First-principles data

Calculations on orthorhombic Ca₂Ag₂Al (Immm) with r²SCAN+SOC yield a cell volume per atom of 23.9 A^3/atom.
With HISS, we obtain for trigonal PbGe₃C₂ (P3m1) (at 5 GPa) a cell volume per atom of 16.5 A^3/atom.
Calculations on α-carbon monoxide (P2₁3) with vdW-DF3-opt2 yield a cell volume per atom of 20.1 A^3/atom.
Calculations on trigonal Al₆PSb₅ (P3m1) with PET-MAD-S 1.6 (machine-learned potential) yield a cell volume per atom of 28.0 A^3/atom.
With PET-OMAD-S (machine-learned potential), we obtain for Zn3Al2 (I4/mmm) a cell volume per atom of 15.0 A^3/atom.
Calculations on monoclinic ZrSHBr (Cm) with rVV10 yield a cell volume per atom of 18.4 A^3/atom.
Calculations on BaSiO3 (R-3m) (-1.2% biaxial strain in the (11-20) plane) with PET-OMat-S (machine-learned potential) yield a cell volume per atom of 12.1 A^3/atom.
With DFT-HSE06, we obtain for Ba2AuCuAl6 (R-3m) a cell volume per atom of 23.6 A^3/atom.
With DFT-HSE06, we obtain for rhombohedral Sr₃Mn₂O₈ (R3̄m) a cell volume per atom of 13.8 A^3/atom.
In the lab, NaTaO3 (Pm-3m) shows a volume of 12.15 Å³/atom (diffraction). Calculations on cubic NaTaO3 (Pm-3m) with revTPSS yield a cell volume per atom of 12.5 A^3/atom.
Calculations on cubic TiMnRhPb (F4̄3m) with SCAN yield a cell volume per atom of 15.2 A^3/atom.
With r²SCAN+D3(BJ), we obtain for monoclinic Sn₂STe₃ (Cm) a cell volume per atom of 36.8 A^3/atom.